{"formula": "GaAlN2", "sg": "Cm", "case": "(010) surface, 4.7 Å film", "xc": "PBEsol", "surface energy [J/m2]": 2.24}
{"formula": "YScPd", "sg": "Pnma", "case": "(001)-oriented surface, thickness t = 8.3 Å", "xc": "r2SCAN", "nearest-neighbor distance averaged over all atoms [Å]": 2.677, "geometric slab thickness excluding atomic radii [Å]": 7.082, "shortest interatomic distance [Å]": 2.596}
{"formula": "In5P2As3", "sg": "I-4m2", "case": "(100) surface, 4.2 Å film", "xc": "HISS", "calculated band gap Eg [eV]": 2.45, "experimental value": "In5P2As3 (alloy, F-43m): band gap 0.79 eV (film, 77 K, photoluminescence)"}
{"formula": "Hf3Si2", "sg": "P4/mbm", "xc": "PBEsol+SOC", "density of states N(E) averaged over approximately EF ± 0.4 eV [states/eV per atom]": 0.661}
{"formula": "AgSn5Sb4", "sg": "I4/mmm", "case": "(100)-oriented surface, thickness t = 12.0 Å", "xc": "HISS", "remark": "doubtful: it includes the strain energy of another functional's geometry", "surface energy [J/m2]": 0.23}
{"formula": "Pd2AuBi", "case": "(110) film, about 9 Å thick, with Cu for the outermost Au", "xc": "HSE12s", "remark": "doubtful", "density of states N(E) averaged over approximately EF ± 0.2 eV [states/eV per atom]": 0.388}
{"formula": "Zr5Ti4Ir4", "sg": "I4/m", "case": "(101) surface, 4.0 Å film", "xc": "PBEsol", "density of states N(E) averaged over approximately EF ± 0.2 eV [states/eV per atom]": 1.365}
{"formula": "Y3C2", "sg": "R-3m", "xc": "r2SCAN+SOC", "mean atomic volume [Å^3/atom]": 21.5}